Simulation summary

| formula | space group | functional | mean atomic volume [Å3/atom] | measured |
|---|---|---|---|---|
| Pd2B | P-3m1, trigonal | DFT-r2SCAN | 12.8 | Pd2B (Pnnm): volume 12.47 Å³/atom (diffraction) |
| Ge3As2Te6 | C2/m | rev-vdW-DF2 | 28.0 | - |
| schuetteite (Hg3O2(SO4)) | P31, trigonal | r2SCAN+rVV10 | 14.3 | volume 14.37 Å³/atom (diffraction) |
| CaGeN2 | R-3m | DFT-HSE06 | 11.1 | - |